Computed values

Compound	Space group	Case	experimental value	Theory	Remark	Result
O1-NiO2	-	cadmium replacing nickel, 11.1% Cd	-	rVV10	doubtful: the moment doesn't fit the electron count, so bands are partly filled on this k-mesh	theoretical E_gap (HOMO-LUMO) 0.000 eV
Ga4NPAs2	Pmm2	antimony replacing nitrogen, 1 in 4	-	HISS	doubtful: the average over energy may be far from the value at the Fermi level itself, and can even change the other way	density of states N(E) averaged over approximately EF ± 0.4 eV 0.003 states/eV per atom
RuBa3NaO6	R-3c	cesium replacing barium, 1 in 12	-	r2SCAN+rVV10	not the ground state	total spin moment per cell 11 Bohr magnetons; maximum spin magnetic moment on a single atom 1.648 Bohr magnetons
HfZr4CN4	Imm2	-	-	HSE06 hybrid DFT	doubtful: it includes the strain energy of another functional's geometry	E_form -1.70 eV atom⁻¹
rock-salt ScSe	Fm-3m	Pt substituting for Sc, 1 in 16	-	HSE06 hybrid DFT	-	density of states N(E) averaged over approximately EF ± 0.4 eV 0.457 states/eV per atom
CoNbSi(001)	P4/nmm	12.3 Å film	-	r2SCAN+rVV10	-	electron work function 3.39 eV
MoCaSr2N4	Pmn2_1	neutral strontium vacancy, 32-atom cell, from the pure elements	-	HSE06 hybrid DFT	doubtful: it includes the strain energy of another functional's geometry	formation enthalpy 5.98 eV
Ir3Nb	R-3m	-	Ir3Nb (L12, Pm-3m): density 18.8 g/cm³	r2SCAN meta-GGA	-	a-axis length 5.515 angstrom; length of lattice vector c 6.752 angstrom; D_calc 18.75 g/cm^3; mean nearest-neighbor separation 2.757 angstrom; mean nearest-neighbour (NN) distance of niobium for a coordination number of 12 2.757 angstrom
ReCs2FBr5	I4mm	-	-	DFT (PBEsol)	not the ground state; without LO-TO splitting	maximum zone-center phonon frequency (no LO-TO splitting) 538 cm^-1
Sc2MgN(11-20)	P6_3/mmc	6.4 Å film	-	GAM	doubtful: it includes the strain energy of another functional's geometry	surface energy 1.47 J/m^2
USeO5	P2_1/m	atomically thin sheet, 1 layer	-	rVV10	-	ionization energy 7.40 eV
PbLa5SiO12	C2	-	-	HSE06 hybrid DFT	-	E_form -2.84 eV atom⁻¹
SnGa2AuSr(100)	Imm2	8.7 Å film	-	PET-MAD-S 1.6 (machine-learned potential)	-	surface energy 0.71 J/m^2
GaBiO3	Pnma	-	-	DFT (PBEsol)	-	compression modulus 177 GPa
NbHf2Sb	P4/mmm	-	-	MACE-MPA-0 (machine-learned potential)	-	c44 59.83 GPa; ν (Hill average) 0.295
RbNbCl6	R-3m	(11-20) surface, 9.6 Å film	-	HSE06 hybrid DFT	-	mean nearest-neighbor separation 2.478 angstrom; geometric slab thickness excluding atomic radii 8.428 angstrom; separation of the closest pair of atoms 2.321 angstrom
Nb9Ta7	Pm-3m	neutral niobium vacancy (next to 1 Nb and 7 Ta), 32-atom cell	-	r2SCAN meta-GGA	-	average nearest-neighbor outward relaxation at the defect site -0.142 angstrom; maximum atomic displacement in the host lattice 0.148 angstrom
ZnY4Se3	Pm-3m	mercury replacing zinc, 1 in 4	-	MACE-MPA-0 (machine-learned potential)	-	ΔE_sub -0.14 eV
ReWTaS6	Cm	-	-	r2SCAN+D3(BJ)	-	a-axis length 12.52 angstrom; b lattice parameter 3.192 angstrom; length of lattice vector c 9.606 angstrom; D_calc 7.548 g/cm^3; mean nearest-neighbor separation 2.398 angstrom; β (conventional cell) 121.6 deg
Al5Ag	P4/mmm	gallium replacing aluminum (site 1 of 3), 1 in 20	-	MACE-MPA-0 (machine-learned potential)	-	ΔE_sub 0.04 eV
W2NbTa	P4/mmm	titanium replacing tantalum, 1 in 8	-	r2SCAN+SOC	-	ΔE_sub 0.48 eV
Cu4Zn2Ge2SeS3Te4	Cm	-	-	DFT (PBEsol)	-	volume 22.6 Å³/atom
Sn2Ni8Sb(001)	Immm	5.5 Å film	-	DFT (PBEsol)	-	theoretical band-gap energy 0.00 eV
Se	-	thin (001)-oriented layer, about 11 Å thick, with S for the outermost Se	-	DFT-LDA	-	electron work function 5.04 eV
InMg2SrGe	I4mm	-	-	MVS	-	density of states N(E) averaged over approximately EF ± 0.2 eV 0.200 states/eV per atom
Sc2Se2Te	Immm	-	-	HISS	-	volume 27.0 Å³/atom
Cd6HgSeTe6	R3m	Br substituting for Te (site 4 of 6), 1 in 18	-	r2SCAN meta-GGA	-	a-axis length 4.610 angstrom; length of lattice vector c 78.91 angstrom; mean dopant–neighbour distance over the 4 closest atoms 3.016 angstrom; ΔV/V (per-atom volumes) 0.744 %
OsO2Cl2	I4/mmm	sheet, 3 layers	-	DFT-LDA	doubtful	magnetization M 0.00 μ_B/atom
K2Hf2Br5Cl	Amm2	-	-	DFT (PBEsol)	-	volume 28.6 Å³/atom
AgPt4(101)	I4/m	9.9 Å film	-	HSE06 hybrid DFT	doubtful: it includes the strain energy of another functional's geometry	surface energy 1.95 J/m^2
Ti7FeCo5	Cm	-	-	EAM (force field)	doubtful: it relaxed to a cell whose proportions differ from the given one's by over 8%	compression modulus 141 GPa
layered NbLiO2	-	-	volume 9.66 Å³/atom (diffraction)	MACE-MPA-0+D3(BJ) (machine-learned potential)	-	volume 9.9 Å³/atom